Simulation summary

SrSc2O4 [Pnma] by HSE06 → mean atomic volume 12.4 A^3/atom
In4Ag2Sc [P4/mmm, #123] by HSE06 → mean atomic volume 22.3 A^3/atom
BiY2O2 [I4/mmm, #139], +1.2% biaxial strain parallel to (100) by SevenNet-l3i5 (machine-learned potential) → mean atomic volume 21.0 A^3/atom
NbHfAsP [P63mc, #186] by MS2 → mean atomic volume 17.6 A^3/atom
ZrGe2 [P21/m] by GGA-PBEsol → mean atomic volume 17.8 A^3/atom [observed: ZrGe2 (Cmcm): volume 17.78 Å³/atom (diffraction)]
Ga2NiZr6 [P-62m, #189], under an applied pressure of 2 GPa by GGA-PBEsol → mean atomic volume 19.0 A^3/atom
SnIn2ZnSr [I4mm, #107] by r²SCAN → mean atomic volume 26.6 A^3/atom
Rh4Cr [I4/m, #87], uniaxially strained by -0.5% along [100] by SevenNet-0 (machine-learned potential) → mean atomic volume 13.8 A^3/atom
Li2Ba2ZrS5 [C2/m], +0.5% biaxial strain in the (001) plane by GGA-PBEsol → mean atomic volume 22.6 A^3/atom
CaLaPd2As2 [P-3m1], +2.4% uniaxial strain along [11-20] by HSE06 → mean atomic volume 22.0 A^3/atom
HfPt [P21/m] by HSE12s → mean atomic volume 18.6 A^3/atom [observed: HfPt (Pm-3m): volume 16.85 Å³/atom (diffraction)]
NaKRbCsS2 [Pmm2, #25] by MACE-MPA-0+D3(BJ) (machine-learned potential) → mean atomic volume 31.1 A^3/atom
SrAg4As2 [R-3m, #166] by HSE06 → mean atomic volume 21.2 A^3/atom
Pb4CGe3 [P-4m2, #115], -1.5% biaxial strain parallel to (001) by GGA-PBEsol → mean atomic volume 27.7 A^3/atom
Zn8AgAu [P2/m] by SevenNet-l3i5 (machine-learned potential) → mean atomic volume 15.9 A^3/atom
Mg6HfO8 [Fm-3m] by MACE-MPA-0 (machine-learned potential) → mean atomic volume 10.8 A^3/atom
ZrHgAg2S2TeSe [P1, #1] by MACE-MPA-0 (machine-learned potential) → mean atomic volume 28.7 A^3/atom
lithium zinc bromide [P-42m, #111] by PBEsol+U+D3(BJ)-ATM → mean atomic volume 25.0 A^3/atom [observed: Li2ZnBr4 (Pnma): volume 24.79 Å³/atom (diffraction)]
Hf8Rh2AgAu [I4/mmm] by GGA-PBEsol → mean atomic volume 19.1 A^3/atom
Al2GaAs2Sb [I-4m2, #119], under an applied pressure of 3 GPa by PET-OMat-S (machine-learned potential) → mean atomic volume 24.6 A^3/atom
Ti4ZnInO2 [P-6m2], +2.4% biaxial strain in the (10-10) plane by vdW-DF3-opt1 → mean atomic volume 13.8 A^3/atom
indium bismuthide [P4/nmm, #129] by vdW-DF3-opt1 → mean atomic volume 29.7 A^3/atom [observed: volume 29.88 Å³/atom (diffraction)]
SnZnCu2S2Te2 [Fmm2, #42] by HSE06 → mean atomic volume 24.3 A^3/atom
phosphorus trichloride [P63, #173], under an applied pressure of 1 GPa by PET-MAD-S 1.6+D3(BJ) (machine-learned potential) → mean atomic volume 26.5 A^3/atom
ZnCuNiTa [F-43m, #216] by r²SCAN-L → mean atomic volume 13.4 A^3/atom
InPO2 [R-3m, #166] by optB86b-vdW → mean atomic volume 14.1 A^3/atom
monoclinic silver carbonate, under an applied pressure of 10 GPa by LDA → mean atomic volume 10.5 A^3/atom [observed: Ag2CO3 (P21/m) at ambient pressure: volume 12.57 Å³/atom (diffraction)]
Nb2LiKO6 [R3, #146] by MACE-MPA-0+D3(BJ) (machine-learned potential) → mean atomic volume 12.7 A^3/atom
Ba3SSe2 [P-3m1, #164] by LDA → mean atomic volume 33.2 A^3/atom
platinum ditelluride [P-3m1, #164] by r²SCAN+D3(BJ) → mean atomic volume 24.9 A^3/atom [observed: volume 24.43 Å³/atom (diffraction)]
Al3Li4 [Immm, #71] by r²SCAN → mean atomic volume 16.4 A^3/atom
Al3CuAs2Se2 [P-4m2, #115] by MACE-MPA-0 (machine-learned potential) → mean atomic volume 22.8 A^3/atom